According to DFT-PBEsol, Th2IrN2 in No. 139 has a ρ_calc of 13.90 g/cm3 and a N(E_F) of 0.32 per eV per atom.
At the DFT-r2SCAN level, CaPb2S3 in P-3m1 shows a ρ_calc of 5.95 g/cm3, a formation energy with respect to competing phases of 18 meV per atom and an E_coh of 4.01 eV per atom.
According to DFT-r2SCAN, Pd3Bi2S2 in C2/m has an E_f of -0.4 eV per atom.
At the DFT-r2SCAN level, Mg2GaNbO6 in No. 146 shows an E_f of -2.8 eV per atom.
At the DFT-r2SCAN level, CsHfF5 in No. 38 shows a calculated E_gap of 6.8 eV.
According to DFT-PBEsol, PtGaGe in Pnma has a mean atomic volume of 18 Å³ per atom.
According to DFT-HSE06, Rb4CdBr6 in No. 167 has a calculated minimum vertical gap between the valence and conduction bands of 4.57 eV.
According to DFT-r2SCAN, cubic BaF2 in Fm-3m has a lowest optical phonon frequency of 185 cm-1 and a wavenumber span over which the real part of the dielectric function ε_1 is negative, within 30 to 330 cm⁻¹ of 145 cm-1.
At the DFT-r2SCAN level, NaB6 in Pm-3m shows a mean atomic volume of 10 Å³ per atom.
According to DFT-PBEsol, La2Al3Ge4 in No. 64 has a fully quasi-harmonic average linear thermal expansivity at 300 K using the PBEsol functional of 17.1 10⁻⁶/K and a fraction of the positive thermal expansion canceled by negative-Grüneisen modes at 300 K (PBEsol) of 0.0 %.
According to r2SCAN, for one domain at 0 K, CaMg2GaN3 in R3m has an absolute c-axis piezoelectric strain coefficient d_33 of 5.9 pC/N.
At the r2SCAN+rVV10 level, HoCuS2 in No. 156 shows a mean atomic volume of 20 Å³ per atom. When HoCuS2 (Pnma) is measured, the volume is 20.76 Å³/atom (diffraction).
According to DFT-r2SCAN, CrOs2Be in No. 225 has a calculated E_gap of 0.0 eV.
At the DFT-r2SCAN level, CaNiAsH2 in P-6m2 shows a ρ_ph(300 K) along the best-conducting direction (r2SCAN) of 17.52 μΩ cm, a r2SCAN electrical resistivity anisotropy ratio (max/min) of 1.16, a phonon contribution to the resistivity at 77 K (Ziman formula, r2SCAN meta-GGA) of 2.61 μΩ cm, a phonon-limited (1/ρ)(dρ/dT) at T = 300 K of 0.42 % per K, an electron transport lifetime τ_tr at 300 K (Drude model, r2SCAN) of 13.0 fs and a Drude plasma frequency calculated with r2SCAN of 4.53 eV.
According to DFT-r2SCAN, shandite-type Pd3Pb2Se2 has a ρ_calc of 9.73 g/cm3, a formation energy with respect to competing phases of 6 meV per atom, an E_coh of 3.74 eV per atom and a N(E_F) of 0.38 per eV per atom. In the lab, Pd3Pb2Se2 (phase not stated) shows a density of 10.1 g/cm³ (X-ray density).
At the DFT (LDA) level, theta-CuAl2 in I4/mcm (compare: structure) shows a DFT-LDA atomic volume of 14.04 Å³ per atom and a LDA formation energy of -0.189 eV per atom. Experimentally, CuAl2 (I4/mcm) has a volume of 14.96 Å³/atom (diffraction) and a formation enthalpy of -9.75 kcal/mol (298 K).